{"formula": "TiCoCuAl", "sg": "P4mm", "case": "(110) slab, 4.0 Å thick film", "xc": "DFT (PBEsol)", "mean distance to the closest neighbouring atom [Å]": 2.394, "z_max − z_min of the slab's atomic positions [Å]": 2.301, "shortest interatomic distance [Å]": 2.300}
{"formula": "Ca2Ir2SO5", "sg": "Cm", "xc": "SevenNet-l3i5 (machine-learned potential)", "transverse acoustic velocity vT in polycrystalline form [km/s]": 2.642, "ΘD (elastic) [K]": 377.7}
{"formula": "1T-tantalum(IV) sulfide", "case": "substitutional Sc on the Ta site, 25% Sc substitution", "xc": "PBE+D3(BJ)", "D(E) averaged from about 0.4 eV below to about 0.4 eV above EF [states/eV per atom]": 0.314}
{"formula": "SrCo2P2", "sg": "I4/mmm", "case": "neutral Co vacancy, 25-atom cell", "xc": "DFT (PBEsol)", "spin polarisation in the vicinity of the Fermi level [%]": 6.61, "total spin moment per cell [Bohr magnetons]": 1.598, "largest local magnetic moment (spin contribution) [Bohr magnetons]": 0.279}
{"formula": "In4GaSb5", "sg": "Cm", "case": "Cd substituting for In (site 3 of 4), 1 in 12", "xc": "DFT (r2SCAN)", "remark": "doubtful: it includes the strain energy of another functional's geometry", "substitution energy E_sub [eV]": 0.67}
{"formula": "beta-gallia", "sg": "C2/m", "case": "(100) slab, 6.0 Å thick film", "observed": "electron affinity = 4 eV (single crystal, (100) face, photoemission spectroscopy)", "xc": "DFT (r2SCAN)", "electron affinity (EA) [eV]": 4.50}
{"formula": "ordered Nb0.25Ta0.75O2", "sg": "P2/m", "xc": "DFT (PBE)", "formation energy [eV atom⁻¹]": -2.59}
{"formula": "Mo4SSe7", "sg": "Cm", "case": "sheet, 1 layer", "xc": "DFT (PBEsol)", "remark": "doubtful", "E_vac − E_VBM [eV]": 5.39}
{"formula": "α-magnesium dihydride", "case": "(001) slab, 9.0 Å thick film", "xc": "rev-vdW-DF2", "electron affinity (EA) [eV]": 2.21}
{"formula": "ScGe2SbTe5", "sg": "P3m1", "case": "substitutional S on the Te site (next to 3 Ge and 3 Sc), substituted fraction x = 1/20", "xc": "PBE0", "computed largest energy gap near the Fermi level [eV]": 1.208, "computed ε(lowest unoccupied) − ε(highest occupied) [eV]": 1.208}
{"formula": "PtZnAl4", "case": "thin (100)-oriented layer, thickness of about 9 Å, with substitution of the outermost Al by Ga", "xc": "DFT (LDA)", "D(E) averaged from about 0.2 eV below to about 0.2 eV above EF [states/eV per atom]": 0.368}
{"formula": "La2LuYO6", "sg": "Pm", "case": "neutral vacancy on the O sublattice (next to 1 La, 2 Lu and 1 Y), 30-atom supercell, elemental reference states", "xc": "DFT (PBEsol)", "formation energy E_f [eV]": 6.50}
{"formula": "InGaAl4P6", "sg": "C222", "xc": "PBE+D3", "remark": "doubtful: it includes the strain energy of another functional's geometry", "ΔH_mix relative to GaAl2P3 (I-4m2) and InAl2P3 (I-4m2) [meV per atom]": 1.056}
{"formula": "calcium iridate", "sg": "Cmcm", "case": "neutral interstitial B atom, 30-site supercell", "xc": "DFT (LDA)", "remark": "doubtful", "total spin moment per cell [Bohr magnetons]": 0.000}
{"formula": "PdNiGeSi", "case": "(010) film, about 12 Å thick (on the ordered crystal's own axes)", "xc": "DFT (PBE)", "D(E) averaged from about 0.2 eV below to about 0.2 eV above EF [states/eV per atom]": 0.542}
{"formula": "SnGe2", "sg": "P-3m1", "case": "(11-20) slab, d_slab = 4.3 Å, hydrogen termination", "xc": "DFT (LDA)", "E_vac − E_VBM [eV]": 4.83}